* monoclinic zinc phosphorus trisulfide (C2/m), geometry: r2SCAN-rVV10: r²SCANh computed E$_{g}$ (direct) 3.51 eV
* kotoite-type magnesium orthoborate: B3LYP computed band gap 7.5 eV
* trigonal barium magnesium tantalate (P-3m1): r²SCAN formation energy -3.3 eV per atom
* monoclinic In$_{2}$BaO$_{4}$ (P2$_{1}$/c): r²SCAN+D4 lattice constant a 10.397 Å, b 5.835 Å, unit-cell edge length c 14.439 Å, lattice angle β 110.01 °
* CdI2-type TiCl2 (P-3m1): HSEsol lattice constant a 3.608 Å, unit-cell edge length c 6.331 Å; vs experiment: a = 3.56 Å
* orthorhombic cesium triborate (P2$_{1}$2$_{1}$2$_{1}$): GGA-PBE average volume per atom 14 Å^3/atom; vs experiment: volume 13.49 Å³/atom (diffraction)
* zabuyelite (lithium carbonate), at the r²SCAN equilibrium geometry: RPA formation energy -2.0 eV per atom; vs experiment: formation enthalpy -1215.9 kJ/mol (298 K)
* monoclinic tantalum tetrachloride (C2/m): HSE06 average volume per atom 31 Å^3/atom; vs experiment: volume 24.57 Å³/atom (diffraction)